First-principles data

- InAl3N4 [Cm], -1.5% uniaxial strain along [010]: PET-MAD-S 1.6 (machine-learned potential) volume 12 Å³/atom
- orthorhombic Ag2PbGeS4 [Ama2]: PET-MAD-S 1.6 (machine-learned potential) volume 25 Å³/atom
- tetragonal Pd3Bi2AlI2 [I-4m2]: DFT-LDA volume 24 Å³/atom
- simple cubic Ge [Pm-3m]: GGA-PBE volume 20 Å³/atom; vs experiment: Ge (Fd-3m): volume = 22.63 Å³/atom (diffraction)
- orthorhombic PtNiGe [Amm2]: GGA-PBE volume 14 Å³/atom
- cubic La2CuTiO6 [Fm-3m]: MACE-MPA-0 (machine-learned potential) volume 12 Å³/atom
- Ti2Si4C5 [R-3m]: rVV10 volume 11 Å³/atom
- trigonal Mg3SeTe2 [P3m1], -0.5% biaxial strain in the (0001) plane: GGA-PBEsol volume 31 Å³/atom
- tetragonal Ba2MnCrO6 [P4/mmm]: GGA-PBEsol (remark: not the ground state) volume 12 Å³/atom
- tetragonal SrTiO3 [I4/mcm]: PET-OMat-S (machine-learned potential) volume 12 Å³/atom; vs experiment: volume = 11.84 Å³/atom (diffraction)
- Pb2SbBr [P3m1]: r²SCAN volume 39 Å³/atom
- WN [P63/mmc]: GGA-PBE volume 10 Å³/atom; vs experiment: WN (P-6m2): volume = 10.23 Å³/atom (diffraction)